| Compound | Space group | System | Functional | Remark | Result | experiment |
|---|---|---|---|---|---|---|
| Ta<sub>3</sub>VSe<sub>10</sub> | Amm2 | - | PBE+U | - | volume 33.3 Å^3/atom | - |
| Hf2Zr3O10 | I4/mmm | -1.5% biaxial strain in the (001) plane | r²SCAN | - | conduction-band effective mass 0.85 m₀ | - |
| PbSnO<sub>3</sub> | P4mm | - | GW (G0W0 from PBE) | - | calculated bandgap energy 2.49 eV | PbSnO3 (Fd-3m): band gap = 2.8 eV (powder, UV-vis diffuse reflectance) |
| Cs<sub>2</sub>KMnF<sub>6</sub> | I4/mmm | - | PBE+U | - | a 6.419 Å; c 9.498 Å | a = 6.317, c = 9.265 Å (tetragonal distorted elpasolite) |
| ZnNiC<sub>2</sub>O<sub>6</sub> | R-3 | - | PET-OMat-S (machine-learned potential) | - | bulk elastic modulus 121 GPa | - |
| Pt<sub>3</sub>Zn<sub>5</sub> | Pmm2 | - | MACE-MPA-0 (machine-learned potential) | - | volume 14.7 Å^3/atom | - |
| MoTaS<sub>2</sub>Se<sub>2</sub> | P-6m2 | on the lattice of MoReS2Se2 | GGA-PBE | - | density of states within about 0.2 eV of the Fermi energy 0.679 states/eV per atom | - |
| CuO | P4<sub>2</sub>/mmc | - | GGA-PBEsol | without LO-TO splitting | highest phonon wavenumber at q = 0 (without LO–TO splitting) 543 cm^-1 | CuO (monoclinic tenorite, C2/c): highest zone-centre phonon = 633.5 cm⁻¹ (powder, in situ Raman) |